First-principles data

cubic aluminum arsenide, under uniaxial strain of +3% in the [110] direction | r2SCAN | volume per atom 23.2 Å³/atom; vs measured: unstrained AlAs (F-43m): volume = 22.67 Å³/atom (diffraction)
AlV<sub>2</sub> in I4/mmm | PBEsol | volume per atom 13.8 Å³/atom
CaSnSe2 in P4/mmm | PET-MAD-S 1.6 (machine-learned potential) (remark: without LO-TO splitting) | highest phonon wavenumber at q = 0 (without LO–TO splitting) 175 cm^-1
BiBr<sub>3</sub>Sr<sub>3</sub> in Pm-3m | HISS | stiffness matrix element C44 12.03 GPa | Poisson's ratio (Voigt–Reuss–Hill average) 0.236 | speed of sound (longitudinal, polycrystalline) 3.383 km s⁻¹ | transverse sound velocity v<sub>t</sub> of the polycrystalline aggregate 1.988 km s⁻¹ | θ<sub>D</sub> from elastic constants 193.9 K